DFT results

Compound  Space group  Case  Theory  Remark  Result  observed
GaTi₃C  Cmmm, #65  Tiᵢ⁰, 30-atom supercell  BEEF-vdW  doubtful: the average over energy may be far from the value at the Fermi level itself, and can even change the other way  density of states within about 0.4 eV of the Fermi energy 0.712 states/eV per atom  -
InIr₂Zr  I4/mmm, #139  Sn_In, 1-in-8 replacement  r2SCAN+SOC  -  density of states within about 0.4 eV of the Fermi energy 0.262 states/eV per atom  -
HgSn₂PbTe₄  Pmmm, #47  Sb_Sn, 1-in-8 replacement  r²SCAN  -  cell parameter a 4.478 Å; length of lattice vector b 6.384 Å; lattice constant c 8.970 Å; volume change per atom 0.654 %  -
(110)-oriented Al₂CoTa surface  P4/mmm, #123  film thickness 6.0 Å  LDA  doubtful  spin polarisation of the electronic states near the Fermi level -4.83 %  -
ZnAgPO₄  I4̄, #82  Sb_P, 1-in-5 replacement  r²SCAN  -  cell parameter a 5.172 Å; lattice constant c 7.657 Å; mean dopant-site bond length (CN = 4) 1.878 Å; volume change per atom 3.174 %  -
(110)-oriented ZnLaSi surface  I4₁md, #109  film thickness 7.5 Å  HSE06  -  vacuum work function 3.39 eV  -
(110)-oriented In₂CuPd₃ surface  P4/mmm, #123  film thickness 9.2 Å  PET-OMat-S (machine-learned potential)  -  γ_surf 0.84 J m-2  -
CsAsH  C2/m, #12  Vac_H⁰, 54-atom supercell  mBEEF  -  total magnetic moment per cell 1 μ_B; maximum spin magnetic moment on a single atom 0.234 μ_B  -
Eu2PBr  R-3m  (10-10) surface, 3.6 Å film  HSEsol  -  maximum spin magnetic moment on a single atom 6.987 μ_B  -
Al₃Cu₂Rh  P4/mmm, #123  Pb_Al (next to 6 Al, 4 Cu and 4 Rh), 1-in-12 replacement  vdW-DF-cx  doubtful: it includes the strain energy of another functional's geometry  substitution energy 2.87 eV  -
WMo2Se3Te3  Cm  sheet, 1 layer  rev-vdW-DF2  -  formation enthalpy -0.32 eV per atom  -
(100)-oriented Hf₂N₂Se surface  Immm, #71  film thickness 7.1 Å  LDA  -  EA 2.89 eV  -
(112̄0)-oriented AlIn₃P₄ surface  R3̄m, #166  film thickness 3.8 Å  GGA-PBEsol  -  calculated band gap Eg 0.00 eV  AlIn3P4 (alloy, P63mc): band gap = 2.05 eV (nanostructure, 300 K, cathodoluminescence)
BaCaAg2As2  P-3m1  Zn substituting for Ag, 5.56% Zn  HSE06  -  calculated largest gap near EF 0.464 eV; calculated E_gap (HOMO-LUMO) 0.000 eV  -
Sc₃Si₂  P4/mbm, #127  Ni_Si, 1-in-12 replacement  r2SCAN+rVV10  -  density of states within about 0.4 eV of the Fermi energy 0.792 states/eV per atom  -
SnAgNi₂  -  (100) slab, ~9 Å slab cut parallel to the {0001} planes of the hexagonal parent structure  r²SCAN  -  vacuum work function 4.67 eV  -
CoRe2O8  P-3  -  LDA  -  density of states within about 0.4 eV of the Fermi energy 0.320 states/eV per atom; spin polarisation of the electronic states near the Fermi level -98.71 %; maximum spin magnetic moment on a single atom 2.523 μ_B  -
CuAuPdY₃Mg₃  P3, #143  Vac_Y⁰, vs. pure elements, 27 atoms/cell  r2SCAN+SOC  doubtful: it includes the strain energy of another functional's geometry  defect formation energy 2.79 eV  -
(100)-oriented Ag₄Pd₃ surface  Immm, #71  film thickness 7.0 Å  WC  -  vacuum work function 4.45 eV  -
Cu₄YCa₂Ge₄  C2/m, #12  -  WC  -  density of states within about 0.4 eV of the Fermi energy 0.413 states/eV per atom  -
RbNa2AcI6  R3  Ti substituting for Ac, 1 in 4  r2SCAN+D3(BJ)-ATM  -  total magnetic moment per cell 1 μ_B; maximum spin magnetic moment on a single atom 1.001 μ_B  -
BaZnSn  P63/mmc  (11-20) surface, 4.6 Å film  r²SCAN  -  mean distance to the closest neighbouring atom 2.834 Å; z_max − z_min of the slab's atomic positions 2.412 Å; closest atom–atom distance 2.545 Å  -
(101̄0)-oriented Cu₂BaSi surface  P6₃/mmc, #194  film thickness 10.7 Å  LDA  -  calculated band gap Eg 0.00 eV  -
ZrS  P4/nmm, #129  Bi_Zr, 1-in-16 replacement  r²SCAN  -  cell parameter a 3.618 Å; lattice constant c 5.688 Å; mean dopant-site bond length (CN = 6) 2.918 Å; volume change per atom 3.476 %  -
NiRhVTa₅  Pmm2, #25  -  GGA-PBEsol  -  formation enthalpy -0.19 eV per atom  -
Sc₅Y₃N₈  C2/m, #12  -  HSE06  -  calculated largest gap near EF 0.970 eV; calculated E_gap (HOMO-LUMO) 0.970 eV  -
(112̄0)-oriented delta-Al₃Pd₂ surface  -  film thickness 4.2 Å  EAM (force field)  -  γ_surf 1.04 J m-2  -
TiVCN  R3m, #160  Cᵢ⁰, vs. pure elements, 32 atoms/cell  HSE06  doubtful: it includes the strain energy of another functional's geometry  defect formation energy 3.41 eV  -
SnBaO₂  Pmmn, #59  -  PBEsol+D3(BJ)  doubtful: it includes the strain energy of another functional's geometry  formation enthalpy -2.00 eV per atom  -
Pt₅Cr₃  Cmmm, #65  -  LDA  -  density of states within about 0.4 eV of the Fermi energy 1.318 states/eV per atom; spin polarisation of the electronic states near the Fermi level 39.13 %; maximum spin magnetic moment on a single atom 2.580 μ_B  -
TaTl₃S₄  I4̄3m, #217  Mo_Ta, 1-in-4 replacement  r²SCAN  -  substitution energy 2.33 eV  -
(112̄0)-oriented Ag₂CaS₂ surface  P3̄m1, #164  film thickness 10.3 Å  SevenNet-0 (machine-learned potential)  -  γ_surf 0.52 J m-2  -